1. BaSrAg2As2 (P-3m1): r²SCAN V/N 26.3 Å³/atom
2. TiHfSi2C4 (P3m1): r²SCAN V/N 12.4 Å³/atom
3. ReMo2W (P4/mmm): r²SCAN V/N 15.5 Å³/atom
4. ScSbSe3 (P21/m): rVV10 V/N 27.1 Å³/atom
5. Ga2In2AsP3 (Pm): SOGGA V/N 23.0 Å³/atom
6. ZnIrCo2 (P4/mmm): r²SCAN V/N 12.6 Å³/atom
7. GaCuMg4 (I422), -3% biaxial strain in the (100) plane: r²SCAN V/N 18.5 Å³/atom
8. half-Heusler TiPtGe (F-43m): BEEF-vdW V/N 18.1 Å³/atom
9. Zn4BaGeSi2 (P4/mmm): WC V/N 18.9 Å³/atom
10. NiPt (R-3m), -1% biaxial strain in the (11-20) plane: MEAM (force field) V/N 13.1 Å³/atom
11. SnSr2S4 (P2_1/m): GGA-PBEsol V/N 26.1 Å³/atom [experiment: SnSr2S4 (Ama2): volume 26.61 Å³/atom (diffraction)]
12. GaRu2Mn (R-3m): r²SCAN V/N 13.2 Å³/atom
13. GaScCa (P6_3/mmc): N12 V/N 22.7 Å³/atom
14. ZnRuBa2N (P4/mmm): r²SCAN V/N 25.2 Å³/atom
15. BiNaK2 (P6_3/mmc), -1% biaxial strain in the (0001) plane: GGA-PBEsol V/N 38.2 Å³/atom
16. MgS (P42/mnm), -2% biaxial strain in the (110) plane: PET-MAD-S 1.6+D3(BJ) (machine-learned potential) V/N 22.9 Å³/atom [experiment: unstrained MgS (Fm-3m): volume 17.61 Å³/atom (diffraction)]
17. Heusler AlNi2Ta: GGA-PBEsol V/N 13.0 Å³/atom
18. TiO (P-6m2): MACE-MPA-0 (machine-learned potential) V/N 9.6 Å³/atom [experiment: TiO (Fm-3m): volume 9.11 Å³/atom (diffraction)]
19. AuKSe2 (P4/mbm), -3% biaxial strain in the (100) plane: BEEF-vdW V/N 28.7 Å³/atom [experiment: unstrained AuKSe2 (P4/mbm): volume 27.16 Å³/atom (diffraction)]
20. MgCaAsH (P4/nmm): r²SCAN V/N 18.4 Å³/atom
21. CdMgLi2P2 (P-4m2): GGA-PBEsol V/N 18.0 Å³/atom
22. Cs2PbBrCl2I (Imm2): r²SCAN V/N 44.3 Å³/atom
23. Cr5V3 (P4/mmm): GGA-PBEsol V/N 11.7 Å³/atom
24. GaAgSeTe (I2_12_12_1): r²SCAN V/N 27.7 Å³/atom
25. RbLiBr2 (Immm): r2SCAN+D3(BJ)-ATM V/N 30.8 Å³/atom [experiment: RbLiBr2 (Cmcm): volume 31.56 Å³/atom (diffraction)]
26. SnSc2Se3S (Cm): PET-OMat-S (machine-learned potential) V/N 26.3 Å³/atom
27. CuF3 (P6322), -3% biaxial strain in the (10-10) plane: GGA-PBEsol V/N 10.4 Å³/atom
28. InTi2Hf3 (Cmmm), at 6 GPa: r²SCAN V/N 19.4 Å³/atom
29. antiperovskite Mg3NBi, at 5 GPa: DFT-LDA V/N 15.8 Å³/atom
30. OF2 (I4_1/amd), at 1 GPa: PBEsol+D3 V/N 13.3 Å³/atom
31. Ga3AlN3As (Pm): DFT-LDA V/N 13.3 Å³/atom
32. Zn2Cd2BeTe5 (R3m): PET-OMat-S (machine-learned potential) V/N 30.8 Å³/atom